Calculated properties

Compound  Symmetry  System  Functional  Remark  Result  experimental value
ordered GaSe0.5S0.5  P-6m2, #187  -  PBE+D3(BJ)  doubtful; without LO-TO splitting  highest phonon wavenumber at q = 0 (without LO–TO splitting) 342 cm⁻¹  GaSe0.5S0.5 (alloy, layered hexagonal, P63/mmc): highest zone-centre phonon 340 cm⁻¹ (Raman spectroscopy)
Al2GaInP4  Pm, #6  -  LAK  -  volume 22 Å³/atom  -
Ba2AlTaO6  P4/mmm  -  GGA-PBE  -  lattice constant a 4.041 angstrom; lattice parameter c 8.133 angstrom; volumetric mass density 7.234 g/cm³; mean nearest-neighbour distance 2.153 angstrom  -
As2Cs2Pd  Cmcm, #63  -  HSE06@PBE  -  calculated band gap 1.5 eV  -
B2 AuZn  -  -2% equibiaxial strain in (001)  GGA-PBEsol  without LO-TO splitting  highest phonon wavenumber at q = 0 (without LO–TO splitting) 154 cm⁻¹  -
sodium gallate  Pna2_1, #33  -  PBE0@PBE  -  calculated band gap 5.2 eV  -
BiKO6Ti2  Fm-3m, #225  external pressure of 6 GPa  r²SCAN  -  volume 11 Å³/atom  -
copper peroxide  Fd-3m, #227  external pressure of 8 GPa  SevenNet-0 (machine-learned potential)  -  volume 11 Å³/atom  CuO2 (Fmmm) at ambient pressure: volume 18.93 Å³/atom (diffraction)
AsGa2In2P3  Pmm2, #25  -  WC  -  formation energy per atom -0.3 eV atom⁻¹  -
ordered AlSb0.75P0.25  P-43m, #215  -3% equibiaxial strain in (001)  PET-OMat-S+D3(BJ) (machine-learned potential)  -  strain energy 13.65 meV/atom; mean in-plane stress (negative in compression) -2.828 GPa  -
L12 FePd3  Pm-3m, #221  -  GGA-PBE  -  calculated band gap 0.0 eV  band gap 0 eV (a metal, no gap)
ordered WS0.25Se1.75  P3m1, #156  -2% equibiaxial strain in (0001)  PBE+D3(BJ)  -  volume 19 Å³/atom  -
copper(I) selenide  Pn-3m, #224  -  GGA-PBE  -  electron effective mass m* 0.34 m_0  -
WSSe  -  sheet, +2% biaxial strain in its plane  GGA-PBE  doubtful  ionization potential (IP) 5.7 eV  -
Ba3HfO9Ti2  P4/mmm, #123  -  MACE-MPA-0 (machine-learned potential)  -  volume 14 Å³/atom  -
O5SnW  Pmn2_1, #31  uniaxial strain ∥ [001]: -3.6%, transverse dimensions constant  PET-OMat-S (machine-learned potential)  doubtful  strain energy 13.60 meV/atom; tension-positive uniaxial stress -8.743 GPa  -